DFT results

LDA run on cubic Ti₄Pt₄Si₃Ge (space group P-43m) finished: volume = 16 Å³/atom
HSEsol run on monoclinic ordered Ga₀.₂₅In₀.₇₅As (space group P2/m), at 3 GPa finished: volume = 21 Å³/atom
PBEsol run on Li4TiSnO6 (space group C2/m) finished: volume = 10 Å³/atom
r2SCAN run on orthorhombic Al₂Ga₂SbAs₃ (space group Pmm2), +0.75% biaxial strain in the (001) plane finished: volume = 25 Å³/atom
PBEsol run on rhombohedral In₃Ga₂P₂As₃ (space group R3m) finished: volume = 25 Å³/atom
PET-OMat-S (machine-learned potential) run on orthorhombic Pr₂Zn₂Al₄SiGe (space group Amm2) finished: volume = 19 Å³/atom
PET-OMAD-S (machine-learned potential) run on trigonal Nb₂Ru (space group P-3m1), at 2 GPa finished: volume = 16 Å³/atom
r2SCAN run on orthorhombic V₄NiPd (space group Cmmm), -1.5% biaxial strain in the (001) plane finished: volume = 13 Å³/atom
MACE-MPA-0 (machine-learned potential) run on orthorhombic YGeNO₂ (space group Imma) finished: volume = 11 Å³/atom
LDA run on cubic CaAlF₆ (space group Fm-3m), +0.75% uniaxial strain along [111] finished: volume = 16 Å³/atom
LDA run on orthorhombic GeIBr (space group Pmn2₁) finished: volume = 31 Å³/atom
AM05 run on tetragonal RbCuC₂ (space group P4₂/mmc) finished: volume = 26 Å³/atom; vs lab value: volume = 25.13 Å³/atom (diffraction)
PET-OMat-S+D3(BJ) (machine-learned potential) run on γ-InSe (space group R3m), at 4.5 GPa finished: volume = 26 Å³/atom
GAM run on monoclinic Hf₅Te (space group C2/m) finished: volume = 22 Å³/atom
HSE06 run on B20 NiSi (space group P213), +1.2% uniaxial strain along [001] finished: volume = 11 Å³/atom; vs lab value: unstrained NiSi (Pnma): volume = 12.10 Å³/atom (diffraction)
MS2 run on orthorhombic K₂Li₄BiAs (space group Pmm2) finished: volume = 26 Å³/atom
r2SCAN run on V4Pt (space group C2/m) finished: volume = 14 Å³/atom
HSE06+D3(BJ) run on monoclinic TiZrSnS₆ (space group Cm) finished: volume = 21 Å³/atom
r²SCAN-L run on monoclinic SrPbTi₂SnO₈ (space group Cm) finished: volume = 14 Å³/atom
HSE06 run on Al4NP2Sb (space group P-4m2), -0.8% biaxial strain in the (110) plane finished: volume = 19 Å³/atom
r2SCAN run on orthorhombic Ba₂Zn₄AlGaSn₂ (space group Amm2) finished: volume = 24 Å³/atom
PBEsol run on MgZrTiO5 (space group Cmc21) finished: volume = 12 Å³/atom
BEEF-vdW run on tetragonal Ti₂NiAg (space group P4/mmm) finished: volume = 15 Å³/atom
SevenNet-l3i5 (machine-learned potential) run on trigonal Mg₂SiO₄ (space group P-3m1) finished: volume = 11 Å³/atom; vs lab value: Mg2SiO4 (Pnma): volume = 10.34 Å³/atom (296 K, diffraction)
MACE-MPA-0 (machine-learned potential) run on trigonal MoGeAs (space group P3₂12) finished: volume = 15 Å³/atom
HSE06 run on trigonal TiMo₂CN₂ (space group P3m1) finished: volume = 10 Å³/atom
vdW-DF run on TiAuZnGa (space group Pmmm) finished: volume = 17 Å³/atom
MS2 run on CaMg2NSb (space group P4/mmm) finished: volume = 18 Å³/atom
AM05 run on hexagonal LaSF (space group P6₃/mmc) finished: volume = 19 Å³/atom; vs lab value: LaSF (P4/nmm): volume = 18.96 Å³/atom (diffraction)
HISS run on hexagonal NiTaP₂ (space group P6₃/mmc) finished: volume = 14 Å³/atom
MACE-MPA-0 (machine-learned potential) run on hexagonal Nb₄B₂SnTe (space group P-6m2) finished: volume = 16 Å³/atom
r²SCAN+SOC run on tetragonal Ta₅W (space group P4/mmm) finished: volume = 18 Å³/atom